First-principles data

Bi2GaSbTe6 in Cm by PET-OMat-S (machine-learned potential) (remark: doubtful: it includes the strain energy of another functional's geometry) => formation energy -0.17 eV/atom
In$_{2}$Ni$_{3}$PtZr$_{2}$ in P$\bar{4}$m2 by BLYP => volume per atom 17.4 A^3/atom
Pb$_{2}$Co$_{2}$Ba in I4/mmm by DFT-PBEsol => ρ$_{calc}$ 9.502 g/cm^3, nearest-neighbor distance averaged over all atoms 2.767 Å, cell parameter a 4.531 Å, c 11.40 Å, Pb-site bond length averaged over the 4 nearest neighbours 2.555 Å
Pd$_{5}$YSe in P4/mmm by AM05 => density of states within about 0.2 eV of the Fermi energy 0.478 states/eV per atom
C$_{16}$H$_{30}$Si$_{2}$ in P$\bar{1}$, under 2 GPa by r2SCAN+D3(BJ) => cell parameter a 5.828 Å, c 8.574 Å, ρ$_{calc}$ 1.240 g/cm^3, nearest-neighbor distance averaged over all atoms 1.148 Å, distance from silicon to the closest atom in its first coordination shell 1.862 Å, longest Si–neighbour distance in the first coordination sphere 1.878 Å [experiment: C16H30Si2 (P-1): a = 6.363, b = 8.963, c = 9.157 Å (single crystal, 178 K, single-crystal X-ray diffraction, on the paper's own axes)]
Sn$_{2}$LaNaO$_{6}$ in P4/mmm by SCAN => average electron effective mass 0.24 m_e
Ag$_{4}$ZnMgSi$_{2}$S$_{8}$ in Amm2 by DFT-PBEsol => formation energy -0.56 eV/atom
Al$_{2}$Au$_{2}$Ba in P4/nmm, under 2 GPa by DFT-r2SCAN => cell parameter a 4.583 Å, c 10.52 Å, ρ$_{calc}$ 8.798 g/cm^3, nearest-neighbor distance averaged over all atoms 2.802 Å, distance from gold to the closest atom in its first coordination shell 2.621 Å, longest Au–neighbour distance in the first coordination sphere 2.666 Å
Ni$_{6}$Pt$_{6}$PdCo in Cm by DFT-r2SCAN => magnetic moment per atom 0.64 μ_B/atom
Ru$_{4}$OsCrTa$_{6}$ in Immm, under 3 GPa by DFT-HSE06 => volume per atom 15.3 A^3/atom
Mo2GaC in C2/m by MACE-MPA-0 (machine-learned potential) (remark: without LO-TO splitting) => top zone-centre optical mode 442 cm⁻¹
Au2AgCu2Zn2 in C2/m by DFT-r2SCAN => formation energy -0.10 eV/atom